crystal, symmetry, lab value, theory, remark, ΔHf [eV per atom]
BaAg2PtAu, No. 107, -, MACE-MPA-0 (machine-learned potential), -, -0.36
MoRh2Al, No. 123, -, vdW-DF-C09, doubtful: it includes the strain energy of another functional's geometry, -0.60
Rb2LaBiTe2S2, No. 10, -, PBEsol, -, -1.16
BaPt2Zn2, No. 139, -, SevenNet-0 (machine-learned potential), -, -0.68
ordered Sc0.5In0.25Al0.25N, No. 99, -, PBEsol, -, -1.21
In4GaAs2P3, R3m, -, optB88-vdW, doubtful: it includes the strain energy of another functional's geometry, -0.21
ordered Na0.5Li0.5BeAs, No. 164, -, PBEsol, -, -0.41
Zn3SeTe2, No. 9, -, SevenNet-0+D3(BJ) (machine-learned potential), -, -0.48
KBiTi2O6, P4mm, -, TPSS, doubtful: it includes the strain energy of another functional's geometry, -2.47
Ni5Sn, No. 155, -, HSE06, -, 0.05
GaAl4BN6, No. 8, -, PET-MAD-S 1.6 (machine-learned potential), -, -1.29
VRuPtAu, No. 47, -, r²SCAN+D3(BJ)-ATM, doubtful, -0.14
Sr2MgSe3, Immm, -, r2SCAN, -, -1.99
TiMoSe2Te2, P-6m2, -, r²SCAN+rVV10, -, -0.64
HfReSn2S8, C2/m, -, HSE06, -, -0.64
HfV2Ga4, No. 139, -, SevenNet-l3i5 (machine-learned potential), -, -0.35
SrAgPO4, No. 63, -, PBEsol, -, -2.20
InAl2As3, No. 31, -, r2SCAN, -, -0.54
Sc8Si5C, I-4, -, MS-PBEl, doubtful: it includes the strain energy of another functional's geometry, -0.59
SrYAu2Cu2, No. 164, -, HSE06, doubtful: it includes the strain energy of another functional's geometry, -0.51
ordered V2Si0.25Ge0.75, No. 89, -, r2SCAN, -, -0.28
BaPdP, No. 187, -, r²SCAN+rVV10, -, -1.07
HfTiVN3, No. 156, -, PET-OMat-S (machine-learned potential), -, -1.52
ordered Ta0.25Nb0.75VAl, No. 25, -, SevenNet-0 (machine-learned potential), doubtful: it relaxed to a cell whose proportions differ from the given one's by over 8%, -0.23
ordered Sn0.375Si0.375Ge0.25, No. 8, -, SOGGA11, -, 0.11
Al3PAsSb, Cm, -, r2SCAN, -, -0.51
HfWCS, P-6m2, -, PET-MAD-S 1.6 (machine-learned potential), -, -0.78
Sr3Ag2Cd2P4, P-3m1, -, r2SCAN, -, -0.83
AuSn, No. 62, "AuSn (P63/mmc): formation enthalpy -30.5 kJ/mol (at 273 K, by metal solution calorimetry)", TPSS, doubtful: it includes the strain energy of another functional's geometry, -0.18
Ta2Nb2Ru, No. 139, -, HSE06, doubtful: it includes the strain energy of another functional's geometry, -0.33
Sc2ZrZn, No. 123, -, r2SCAN, -, -0.21
HfSe2Br2, No. 12, -, r²SCAN+D3(BJ), -, -1.35